Simulation summary

Calculations on Pt5InP (space group P4/mmm) with r2SCAN yield a V/N of 15.8 Å³/atom.
Calculations on CsIrS2 (space group R3m) with TM yield a V/N of 22.1 Å³/atom.
With PET-OMat-S (machine-learned potential), we obtain for PdRhTi4 (space group P4/mmm) a V/N of 15.8 Å³/atom.
With PET-OMAD-S (machine-learned potential), we obtain for B1 InSe (+2% uniaxial strain along [001]) a V/N of 24.7 Å³/atom.
With r2SCAN+SOC, we obtain for Lu2AlSi2 (space group Immm) a V/N of 18.8 Å³/atom. Measurements on it find a volume of 19.07 Å³/atom (diffraction).
Calculations on Bi2Se2Te (space group Cm) with HSE06+D3(BJ) yield a V/N of 28.8 Å³/atom. In the lab, Bi2Se2Te (R-3m) shows a volume of 29.43 Å³/atom (diffraction).
With PET-MAD-S 1.6 (machine-learned potential), we obtain for SiC (space group Pmm2) a V/N of 10.7 Å³/atom. Experiment gives SiC (R3m) a volume of 10.33 Å³/atom (diffraction).
With HSE06, we obtain for AlSc2N3 (space group Immm) (at 10 GPa) a V/N of 10.0 Å³/atom.
With HSE06, we obtain for AuYSe2 (space group C2/m) a V/N of 30.5 Å³/atom.
With PBEsol, we obtain for TiWNb2Si4 (space group Pmm2) a V/N of 15.1 Å³/atom.
With BEEF-vdW, we obtain for PtTiNbSe6 (space group P3m1) a V/N of 24.3 Å³/atom.
With LDA, we obtain for Ti2GeSi2 (space group Immm) a V/N of 14.8 Å³/atom.